Formula, Space group, Case, Functional, Remark, Result, experimental value
CdI2, R-3m, "sheet, 2 layers", HSE06+D3, -, theoretical lowest direct bandgap 3.559 eV, "CdI2 (P63mc): smallest direct gap 3.8 eV (at an unstated temperature, by optical reflectivity, on a single crystal)"
cubic CaTiF6 (001), Fm-3m, 16.5 Å thick layer, HISS, -, theoretical lowest direct bandgap 7.986 eV, -
monoclinic Pt3S2Se2Te2 (010), Cm, 3.8 Å thick layer, SG4, -, theoretical lowest direct bandgap 0.757 eV, -
trigonal BeZn2Te3 (11-20), P3m1, 8.4 Å thick layer, TASK, -, theoretical lowest direct bandgap 3.331 eV, -
tetragonal ScCuOS (100), P4/nmm, 10.8 Å thick layer, GGA-PBEsol, "doubtful: the cells may differ in a second way, such as a distortion that only some of them made, so their differences needn't come from the stated change", theoretical lowest direct bandgap 1.641 eV, -
In2PSb, Cm, "(010) surface, 10.9 Å film", HSE06, -, theoretical lowest direct bandgap 1.425 eV, -
Li2TlAsI6, -, "slab model of the (11-20) surface, approximately 11 Å thick, indexed in the ordered unit cell, with Cl on the outermost I sites", GGA-PBEsol, doubtful: a label or description may not fit the structure that was computed, theoretical lowest direct bandgap 1.792 eV, -
rhombohedral ScGeBiTe4, R3m, "two-dimensional structure, 1 monolayer", HSE06, -, theoretical lowest direct bandgap 1.288 eV, -
CsBiSTe, R3m, "(11-20) surface, 8.7 Å film", sX-LDA, -, theoretical lowest direct bandgap 2.049 eV, -
tetragonal AlB2P2As (100), I-4m2, 3.4 Å thick layer, HSE12, -, theoretical lowest direct bandgap 2.460 eV, -
tetragonal RbKMgH4 (100), I4mm, 8.1 Å thick layer, r2SCAN+rVV10, -, theoretical lowest direct bandgap 3.136 eV, -
monoclinic CdZnS2 (010), Cm, 3.9 Å thick layer, PBEsol+D3, -, theoretical lowest direct bandgap 2.728 eV, -
half-Heusler LiGaSi, -, -, HISS, -, theoretical lowest direct bandgap 2.446 eV, -
orthorhombic Cu2GeSSe2, Cmc21, -, BLYP, -, theoretical lowest direct bandgap 0.216 eV, -
Cs2Se, -, "slab model of the (010) surface, approx. thickness 10 Å, Tl instead of the outermost Cs", HSE06, -, theoretical lowest direct bandgap 2.735 eV, -
CaNbO4, P-1, "(110) surface, 3.7 Å film", HSE06, -, theoretical lowest direct bandgap 4.462 eV, -
monoclinic SrCF (010), C2/m, 6.1 Å thick layer, GGA-PBEsol, -, theoretical lowest direct bandgap 3.390 eV, -
tetragonal CdHgTe2 (110), I-42d, 13.8 Å thick layer, HSE06, -, theoretical lowest direct bandgap 1.372 eV, -
rhombohedral Ba2AuN (11-20), R3m, 6.0 Å thick layer, HISS, -, theoretical lowest direct bandgap 1.385 eV, -
orthorhombic SrInP (100), Pnma, 3.7 Å thick layer, HSE06, -, theoretical lowest direct bandgap 0.893 eV, -
orthorhombic WMoTe4, Cmm2, "two-dimensional structure, N = 2 layers", HSE06, -, theoretical lowest direct bandgap 1.459 eV; orientationally averaged effective hole mass (harmonic average) 0.464 m_e, -
trigonal CsHgInCl6, P312, -, HSE06, -, theoretical lowest direct bandgap 4.180 eV, -
Li2Ba2ZrS5, C2/m, "(010) surface, 4.0 Å film", mTASK, -, theoretical lowest direct bandgap 3.961 eV, -
monoclinic GaI2 (100), C2, 20.6 Å thick layer, r2SCAN+rVV10, -, theoretical lowest direct bandgap 2.706 eV, -
monoclinic InGa2TeSe2, Cm, "two-dimensional structure, 1 monolayer", HSE12s, -, theoretical lowest direct bandgap 2.059 eV; orientationally averaged effective hole mass (harmonic average) 0.246 m_e, -
NaSbS2, -, "slab model of the (001) surface, film thickness ~11 Å", GW (G0W0 from r2SCAN), -, theoretical lowest direct bandgap 1.460 eV, -
monoclinic MgHgZnTe3 (010), Cm, 8.9 Å thick layer, HSE06, -, theoretical lowest direct bandgap 2.321 eV, -
orthorhombic Rb2MgHF3, Immm, -, MS0, -, theoretical lowest direct bandgap 6.135 eV, -
orthorhombic Sn4OF6 (001), P212121, 8.0 Å thick layer, BLYP, -, theoretical lowest direct bandgap 3.875 eV, -
trigonal CsTlZn2Sb2, P-3m1, -, GGA-PBEsol, -, theoretical lowest direct bandgap 0.170 eV, -
CaZnPH, P63mc, "(11-20) surface, 6.0 Å film", HSE06, -, theoretical lowest direct bandgap 2.161 eV, -
CdZrF6, Fm-3m, -, HSE06, -, theoretical lowest direct bandgap 8.517 eV, -